Experiment gives VMoO5 (P4/n) an optical gap of 0.9 eV (direct allowed plot, lower of two edges, photoacoustic spectroscopy). We ran G0W0@r²SCAN+U on tetragonal VMoO5 (P4/n) (r2SCAN+U+rVV10 relaxed structure) and found that its theoretical least direct gap is 2.71 eV.
When B6P (R-3m) is measured, the Debye temperature is 1160 K (boron carbide type, from elastic constants, sound velocities). When rhombohedral B6P (R-3m) is calculated with r2SCAN meta-GGA, the transverse speed of sound is 8.85 km/s and the Debye temperature is 1402 K.
We ran RPBE on sulvanite Cu3VS4 (remark: the highest of several) and found that its LO phonon at Γ is 436 cm⁻¹.
Experiment gives CsIO3 (R3m) a band gap of 4.2 eV (powder). We ran RPBE on rhombohedral CsIO3 (R3m) and found that its theoretical band gap is 3.69 eV.
As measured, KMgF3 (Pm-3m) has a bulk modulus of 75.11 GPa (perovskite, single crystal, 293 K, adiabatic, ultrasonic pulse). We ran MS2 on perovskite KMgF3 (Pm-3m) and found that its bulk modulus is 77 GPa.
When monoclinic Sr2CaWO6 (P21/c) is calculated with r²SCAN+rVV10, corrected for spin-orbit coupling, the formation energy is -3.11 eV per atom.
When MgTi2O5 (Cmcm) is measured, the band gap is 3.4 eV (pseudobrookite). When karrooite (MgTi2O5) (Cmcm) is calculated with r²SCAN0, the theoretical least direct gap is 5.70 eV.
When orthorhombic SrBi2Nb2O9 is calculated with r²SCANh (remark: the highest of several in any direction), the LO phonon at Γ is 904 cm⁻¹.
We ran HSEsol on calcite-type CoCO3 (remark: in its own antiferromagnetic order) and found that its net magnetic moment is 0.00 μB per atom.
In the lab, CdGa2S4 (I-4) shows a = 5.577, c = 10.08 Å (thiogallate). When defect chalcopyrite CdGa2S4 (I-4) is calculated with r2SCAN meta-GGA, the lattice constant a is 5.596 Å and the lattice constant c is 10.209 Å.
Experiment gives CrP4 (C2/c) a = 5.191, b = 10.76, c = 5.771 Å (on the paper's own axes). We ran optB86b-vdW on monoclinic CrP4 (C2/c) and found that its lattice constant a is 5.193 Å, its lattice constant b is 10.726 Å, its lattice constant c is 5.693 Å and its cell angle β is 110.31 degrees.
We ran RPBE on monoclinic Ag7PbP3S12 (P21/c) (remark: it relaxed far from the starting structure) and found that its formation energy is -0.20 eV per atom.
We ran r²SCAN+D3 on Heusler Ru2MnSi (Fm-3m) and found that its formation energy is -0.60 eV per atom.
When Sb2Te3 (R-3m) is measured, the electronic permittivity is 51 (in the basal plane, 300 K, infrared reflectance). We ran r²SCAN+D3 on rhombohedral Sb2Te3 and found that its electronic permittivity is 38.3.
Experiment gives La5Ge3 (P63/mcm) a = 8.946, c = 6.893 Å (polycrystal, powder X-ray diffraction). We ran vdW-DF2 on La5Ge3 (P63/mcm) and found that its lattice constant a is 9.219 Å and its lattice constant c is 7.183 Å.
In the lab, YbPO4 (I41/amd) shows a formation enthalpy of -1937 kJ/mol (powder, 298 K, oxide-melt drop solution calorimetry). When xenotime YbPO4 is calculated with r²SCAN+D3, the formation energy is -3.13 eV per atom.
Experiment gives Sr2Co2O5 (Ima2) a = 15.778, b = 5.574, c = 5.47 Å (diffraction, on the paper's own axes). When brownmillerite Sr2Co2O5 (Ima2) is calculated with vdW-DF3-opt2, the lattice constant a is 16.187 Å, the lattice constant b is 5.378 Å and the lattice constant c is 5.315 Å.
As measured, Cu2MnAl (Fm-3m) has a volume of 13.17 Å³/atom (diffraction). We ran r²SCAN+rVV10 on L21 Cu2MnAl and found that its volume is 12.8 Å³ per atom.
Experimentally, ScOs2 (P63/mmc) has a = 5.188, c = 8.505 Å (MgZn2 type (C14)). When C14 ScOs2 is calculated with MS2, the lattice constant a is 5.165 Å and the lattice constant c is 8.462 Å.
As measured, ZrSe3 (P21/m) has a = 5.415, b = 3.753, c = 9.473 Å (295 K, powder X-ray diffraction, on the paper's own axes). We ran optB86b-vdW on ZrSe3 (P21/m) and found that its lattice constant a is 5.420 Å, its lattice constant b is 3.747 Å, its lattice constant c is 9.465 Å and its cell angle β is 97.42 degrees.
Experimentally, Cu3Au (Pm-3m) has a C11 of 190.7 GPa (single crystal) and a C12 of 138.3 GPa (single crystal). Experimentally, Cu3Au (fcc, Fm-3m) has a Young's modulus of 114.74 GPa (polycrystal). When L12 Cu3Au is calculated with vdW-DF3-opt2, the isotropic shear modulus is 47.8 GPa, the isotropic Young's modulus is 130 GPa, the isotropic Poisson's ratio is 0.357, the elastic constant C11 is 189 GPa, the elastic constant C12 is 132 GPa and the elastic constant C13 is 132 GPa.
When Ce3Ga3Ge2O10S3 (P-62c) is calculated with r²SCAN+D3, the theoretical least direct gap is 0.81 eV.
As measured, Ca2Fe2O5 (Pnma) has an ordered moment of 4.5 μB (for Fe, 4.2 K). When brownmillerite-type Ca2Fe2O5 is calculated with HSE06+D3, the spin moment of Fe is 3.92 μB.
When fcc Pd is calculated with rVV10, the net magnetic moment is 0.37 μB per atom.